Computed values

Ta3B4 in Immm
functional: r2SCAN meta-GGA
lattice constant a: 3.134 angstrom
b-axis lattice constant: 3.285 angstrom
c lattice constant: 14.01 angstrom
expt.: a = 3.133 Å (on the paper's own axes)

Ag2HgGeTe3S in P1
functional: DFT-LDA
remark: doubtful: it includes the strain energy of another functional's geometry
mixing energy relative to Ag2HgGeTe4 and Ag2HgGeS4 in the I-4 structure: 18.07 meV/atom

Mg2InBi (100) surface in Pmmn, film 10.6 angstroms in thickness
functional: r2SCAN meta-GGA
remark: doubtful: the cells may differ in a second way, such as a distortion that only some of them made, so their differences needn't come from the stated change
average DOS within approximately ±0.2 eV of the Fermi level: 0.406 states/eV per atom

RuCoGaSi in F-43m, neutral ruthenium antisite on the cobalt site, 32-atom supercell, elemental reference states
functional: mBEEF
remark: doubtful: it includes the strain energy of another functional's geometry
formation energy E_f: -0.96 eV

Ag2SO3 in P21/c
functional: HSE06 hybrid DFT
calculated band-gap energy: 3.76 eV
expt.: optical gap = 3.31 eV (powder, UV-vis diffuse reflectance)

Ta3V2S8 in C2/m
functional: DFT (PBEsol)
average DOS within approximately ±0.4 eV of the Fermi level: 0.640 states/eV per atom
spin polarization near EF: 11.97 %
largest on-site spin moment: 0.515 Bohr magnetons

La2Y2Zn3Ga in R3m
functional: r²SCAN+SOC
calculated band-gap energy: 0.00 eV

Co2NiCuAl4 in Amm2, neutral aluminum-site vacancy (site 2 of 2), 32-atom simulation cell
functional: HISS
average DOS within approximately ±0.4 eV of the Fermi level: 0.296 states/eV per atom

Hf3SSe2Te3, neutral sulfur-site vacancy in a sheet, 36-atom simulation cell
functional: mTASK
remark: doubtful
work function: 4.16 eV

USeO5 in P21/m, ultrathin sheet, thickness 1 layer
functional: r²SCAN+D3(BJ)
formation energy from the elements: -2.14 eV atom⁻¹

CuGa3P2S2 in P-4m2
functional: PET-OMAD-S (machine-learned potential)
cell volume per atom: 19.2 Å³ per atom

MgPd2As in Pnma
functional: PET-MAD-S 1.6 (machine-learned potential)
bulk elastic modulus: 116 GPa

ordered MoSe1.5Te0.5, selenium-site sulfur (site 2 of 3) in a sheet, 1 out of 18
functional: HSE06 hybrid DFT
calculated largest energy gap near the Fermi level: 1.819 eV
calculated energy separation between the highest filled and lowest empty states: 1.819 eV

chalcopyrite CdSiAs2, silicon-site iridium, 1 out of 8
functional: HSE06 hybrid DFT
calculated largest energy gap near the Fermi level: 0.350 eV
calculated energy separation between the highest filled and lowest empty states: 0.000 eV
expt.: undoped CdSiAs2 (chalcopyrite, I-42d): band gap = 1.55 eV (at Γ)

CdSnZnO3 in P21/m, neutral zinc antisite on the cadmium site, 24-atom supercell, elemental reference states
functional: mBEEF
remark: doubtful: it includes the strain energy of another functional's geometry
formation energy E_f: -0.01 eV

CaMgCu2P2 (11-20) surface in P-3m1, film 5.9 angstroms in thickness
functional: DFT-LDA
remark: doubtful: it includes the strain energy of another functional's geometry
E_surf: 1.31 J m⁻²

MgCdZn4S6 in R3, neutral cadmium-site vacancy, 48-atom simulation cell
functional: HSE06 hybrid DFT
calculated largest energy gap near the Fermi level: 2.788 eV
calculated energy separation between the highest filled and lowest empty states: 0.148 eV
total magnetization of the cell: 2 Bohr magnetons
largest on-site spin moment: 0.316 Bohr magnetons

BaPt2AsSb in P21/m
functional: DFT (PBEsol)
cell volume per atom: 22.1 Å³ per atom

K2Mo3As3 in P-6m2
functional: OFR2
average DOS within approximately ±0.4 eV of the Fermi level: 0.536 states/eV per atom

Ba2PdSn6 in P-3m1
functional: r2SCAN meta-GGA
average DOS within approximately ±0.2 eV of the Fermi level: 0.355 states/eV per atom

Pb4GeTe5 (100) surface in I4, film 15.0 angstroms in thickness
functional: HSE06 hybrid DFT
calculated band-gap energy: 1.40 eV

V5Mo2, (100)-cut slab, approx. thickness: 9 Å, orientation: {332} (parent cubic basis), substitution: Nb for outermost V
functional: HISS
calculated band-gap energy: 0.00 eV

In3GaSeS3 in Pm, Pb substituting for In (next to 1 In and 3 S), 1 in 12
functional: r2SCAN meta-GGA
lattice constant a: 4.712 angstrom
b-axis lattice constant: 3.933 angstrom
c lattice constant: 10.69 angstrom
average bond length at the dopant site (4 nearest neighbors): 2.785 angstrom
volume change per atom: 0.150 %

Pd8Al7Ir in P1, middle pair
functional: HSE06 hybrid DFT
remark: doubtful: it includes the strain energy of another functional's geometry
pair interaction energy (negative = attractive): -0.504 eV